Simulation summary

[PET-OMat-S (machine-learned potential)] NiCu2Al3 (P-3m1): formation energy = -0.36 eV per atom
[GGA-PBEsol] zirconium titanate (P2/c): formation energy = -3.28 eV per atom [expt.: ZrTiO4 (orthorhombic alpha-PbO2 type, disordered, Pbcn): formation enthalpy = -2015 kJ/mol (powder, 298 K, oxide-melt solution calorimetry with tabulated oxide enthalpies)]
[DFT-LDA] CuSnO2 (P4mm) (remark: doubtful: it includes the strain energy of another functional's geometry): formation energy = -1.02 eV per atom
[WC] Ge2N2O (Cmc21) (remark: doubtful: it includes the strain energy of another functional's geometry): formation energy = -0.57 eV per atom
[MACE-MPA-0 (machine-learned potential)] Ir3Co3Al2 (P-6m2): formation energy = -0.30 eV per atom
[SevenNet-l3i5 (machine-learned potential)] Pb4Al2TaNbO12 (I4/mmm): formation energy = -2.14 eV per atom
[PET-OMAD-S (machine-learned potential)] GeBi2Se4 (R3m) (remark: doubtful: it includes the strain energy of another functional's geometry): formation energy = -0.31 eV per atom
[GGA-PBEsol] In3Sn (I4/mmm): formation energy = 0.00 eV per atom
[r2SCAN meta-GGA] Ga4Al4Si3GeO20 (P1): formation energy = -2.69 eV per atom
[GGA-PBEsol] In2NbVO6 (R-3): formation energy = -1.93 eV per atom
[GGA-PBEsol] alpha-trisilicon tetranitride: formation energy = -1.26 eV per atom [expt.: formation enthalpy = -828.7 kJ/mol (powder, 298.15 K, fluorine combustion calorimetry)]
[DFT-LDA] TiNbSi4 (Amm2) (remark: doubtful: it includes the strain energy of another functional's geometry): formation energy = -0.58 eV per atom
[PET-OMat-S (machine-learned potential)] chalcopyrite copper aluminum telluride: formation energy = -0.34 eV per atom
[SevenNet-l3i5 (machine-learned potential)] SnGeO4 (P21212): formation energy = -1.55 eV per atom
[PET-OMAD-S (machine-learned potential)] AlB3N4 (P-43m): formation energy = -1.11 eV per atom
[PBE+D3] phenacite-type germanium(IV) nitride (remark: doubtful: it includes the strain energy of another functional's geometry): formation energy = -0.04 eV per atom [expt.: Ge3N4 (phase not stated): formation enthalpy = -65.3 kJ/mol (298 K)]
[RPBE] C49 titanium disilicide (remark: doubtful: it includes the strain energy of another functional's geometry): formation energy = -0.52 eV per atom [expt.: TiSi2 (Fddd): formation enthalpy = -160 kJ/mol (mass spectrometry)]
[r2SCAN meta-GGA] spinel magnesium thioindate (remark: doubtful: it includes the strain energy of another functional's geometry): formation energy = -1.06 eV per atom
[AM05] MnP-type palladium monosilicide (remark: doubtful: it includes the strain energy of another functional's geometry): formation energy = -0.63 eV per atom [expt.: formation enthalpy = -57.7 kJ/mol (298 K)]
[LAK] CdZnAlGa3O8 (R3m) (remark: doubtful: it includes the strain energy of another functional's geometry): formation energy = -2.23 eV per atom
[PW91] Ir2PdNiSi2Ge2 (Pm) (remark: doubtful: it includes the strain energy of another functional's geometry): formation energy = -0.42 eV per atom
[PBE+D3(BJ)] In2Al3P2As3 (Cm) (remark: doubtful: it includes the strain energy of another functional's geometry): formation energy = -0.35 eV per atom
[GGA-PBE] Sn2SiGeS8 (C2): formation energy = -0.37 eV per atom
[GGA-PBEsol] PtCu3 (P2/m) (remark: doubtful: it includes the strain energy of another functional's geometry): formation energy = -0.06 eV per atom [expt.: PtCu3 (Pm-3m): formation enthalpy = -43.2 kJ/mol]
[SevenNet-l3i5 (machine-learned potential)] BeZnO2 (P3m1): formation energy = -1.94 eV per atom
[GGA-PBEsol] BaRu2P2 (I4/mmm): formation energy = -0.98 eV per atom
[r2SCAN meta-GGA] CdH2 (Fm-3m): formation energy = 0.52 eV per atom
[GGA-PBE] Fe6Co3PdNi2 (Cmmm) (remark: doubtful: it includes the strain energy of another functional's geometry): formation energy = 0.02 eV per atom
[GGA-PBE] Mg3NiC4 (Immm) (remark: doubtful: it includes the strain energy of another functional's geometry): formation energy = 0.36 eV per atom
[PBE+D3(BJ)] Ga2TeSe (P-3m1), sheet, 1 layer: formation energy = -0.34 eV per atom
[GGA-PBEsol] cubic strontium nickel tungstate: formation energy = -2.40 eV per atom
[MACE-MPA-0+D3(BJ) (machine-learned potential)] In3Sb3SeTe5S3 (Cm): formation energy = -0.31 eV per atom